Calculated properties

Task: estimate the HSE06@PBE result for In₄Te₂SeS [P3m1].
Answer: theoretical electronic band gap 0.3 eV

Task: estimate the HSE03 result for Sc2O3 [P-3m1].
Answer: theoretical electronic band gap 4.8 eV
In the lab, Sc2O3 (Ia-3) shows a band gap of 6.3 eV.

Q: What does r2SCAN meta-GGA give for zincblende Si₀.₅Ge₀.₅?
A: The ΔH_f is 0.0 eV per atom.

Q: What does Stillinger-Weber (force field) give for CdZn₅S₄Se₂ [P3m1] (+1.6% uniaxial strain along [1-100])?
A: The atomic volume is 22 Å^3/atom.

Task: estimate the DFT (PBEsol) result for BaCaNb2O6 [P4/mmm] (-1.5% biaxial strain in the (001) plane).
Answer: atomic volume 13 Å^3/atom

Task: estimate the DFT-LDA result for AlYO3 [P3m1].
Answer: effective mass of electrons 0.39 m₀

Q: What does SevenNet-0 (machine-learned potential) give for Cd₂BiBr [P3m1]?
A: The c44 is 7.97 GPa, the Poisson's ratio (Voigt–Reuss–Hill average) is 0.401, the polycrystalline P-wave velocity is 2.777 km s⁻¹, the polycrystalline transverse sound velocity is 1.128 km s⁻¹ and the Θ_D (elastic) is 113.2 K.

Task: estimate the DFT (PBEsol) result for CrN (chromium nitride) [I4/mmm].
Answer: Θ_D (elastic) 762.9 K

Task: estimate the RPBE result for VFeCoGe [F-43m].
Answer: net spin moment 0.5 μB per atom
In experiments on VFeCoGe (alloy, Im-3m), the saturation moment per atom is 0.4481 μB (100 K, magnetization isotherm to 3 T).

Task: estimate the PBE+U result for Sr₃V₂IrO₉ [C2/c].
Answer: net spin moment 0.1 μB per atom

Q: What does DFT (PBEsol) give for Y₂In₃Al₂N₇ [R3m] (remark: doubtful)?
A: The effective mass of electrons is 0.39 m₀.

Q: What does PET-MAD-S 1.6 (machine-learned potential) give for GaAlB2N4 [P1] (P1 order with 54% unlike pairs)?
A: The total energy with respect to the Cm configuration with 54% unlike-atom pairs is -56.25 meV per atom.